[PBE0@PBE] monoclinic Ga₂O₃: theoretical minimum direct band gap = 4.410 eV; vs experimental value: smallest direct gap 4.9 eV (β, ARPES)
[PBE0@PBE] orthorhombic InGa₂As₃ (Imm2, No. 44), (100) face, film 6.1 angstroms in thickness: theoretical minimum direct band gap = 2.037 eV
[HSE06@PBE] rhombohedral B₂CSe (R3m, No. 160), atomically thin sheet, 1L: theoretical minimum direct band gap = 3.482 eV
[LDA (VWN)] rhombohedral SnSb₂Te₄ (R3̄m, No. 166), atomically thin sheet, thickness of 2 layers: theoretical minimum direct band gap = 0.340 eV
[DFT-HSE06] hexagonal CdS (P6₃mc, No. 186): theoretical minimum direct band gap = 2.129 eV; vs experimental value: CdS (sphalerite, F-43m): band gap 2.42 eV (298 K)
[DFT (LDA)] wurtzite AgBr (P63mc), (11-20) surface, 13.1 Å film: theoretical minimum direct band gap = 1.362 eV; vs experimental value: bulk AgBr (phase not stated): smallest direct gap 4.44 eV (4.2 K, exciton peak plus binding energy, optical absorption)
[HSE06@PBE] MgTe, (001) film, about 12 Å thick, with Se for the outermost Te: theoretical minimum direct band gap = 1.776 eV
[HSE06@PBE] monoclinic Ge₂SiP₃ (Cm, No. 8), atomically thin sheet, thickness of 2 layers: theoretical minimum direct band gap = 1.571 eV
[HSE06@PBE] monoclinic YTaO₄ (P2₁, No. 4), (100) face, film 10.2 angstroms in thickness: theoretical minimum direct band gap = 4.815 eV; vs experimental value: bulk YTaO4 (C2/c): band gap 5.0 eV (transmittance)
[DFT-HSE06] rhombohedral BiSbSe₂Te (R3m, No. 160), atomically thin sheet, thickness of 2 layers: theoretical minimum direct band gap = 1.096 eV; vs experimental value: bulk BiSbSe2Te (alloy, R-3m): band gap 0.26 eV (5 K, onset of infrared transmittance)
[DFT-HSE06] rock-salt KH, (110) face, film 11.9 angstroms in thickness: theoretical minimum direct band gap = 3.825 eV
[PBE0@PBE] CuPt-ordered InGaP2 (R3m), (11-20) surface, 8.1 Å film: theoretical minimum direct band gap = 2.813 eV; vs experimental value: bulk InGaP2 (CuPt-ordered, R3m): band gap 1.8 eV (298 K, approximate, spontaneously ordered sample)
[GLLB-SC] orthorhombic Ge₅Si (Imm2, No. 44), (010) face, H-terminated 18.2 Å slab: theoretical minimum direct band gap = 1.206 eV
[PBEsol+D3] In5GaTe3Se3 (Cm): theoretical minimum direct band gap = 0.272 eV
[rSCAN] rhombohedral GaAlSb₂ (R3m, No. 160), (112̄0) face, film 13.0 angstroms in thickness: theoretical minimum direct band gap = 1.101 eV
[HSEsol] tetragonal SiS2 (I-42d), (110) surface, 7.8 Å film: theoretical minimum direct band gap = 3.344 eV
[PBE+D3] rhombohedral InAlO₃ (R3c, No. 161), (112̄0) face, film 5.2 angstroms in thickness: theoretical minimum direct band gap = 1.698 eV
[DFT-HSE06] chalcopyrite CuAlTe₂, (110) face, film 6.4 angstroms in thickness: theoretical minimum direct band gap = 0.907 eV; vs experimental value: bulk CuAlTe2 (chalcopyrite, I-42d): band gap 2.06 eV (300 K)
[HSE06@PBE] In5GaSe6 (Cm), sheet, 2 layers: theoretical minimum direct band gap = 1.751 eV
[DFT-PBE] trigonal LuY₂Ni₃Sb₃ (P3m1, No. 156), (112̄0) face, film 4.5 angstroms in thickness: theoretical minimum direct band gap = 0.319 eV
[DFT-PBE] monoclinic HfSn₃S₄Se₄ (Pm, No. 6), atomically thin sheet, thickness of 2 layers: theoretical minimum direct band gap = 0.845 eV
[r2SCAN+rVV10] tetragonal beta-Bi₂O₃: theoretical minimum direct band gap = 1.755 eV; vs experimental value: band gap 2.58 eV (β, tetragonal)
[PBE0] trigonal YScInN₃ (P3m1, No. 156): theoretical minimum direct band gap = 3.896 eV
[DFT-PBE] monoclinic BaSeS (Cc, No. 9), (010) face, film 4.9 angstroms in thickness: theoretical minimum direct band gap = 1.704 eV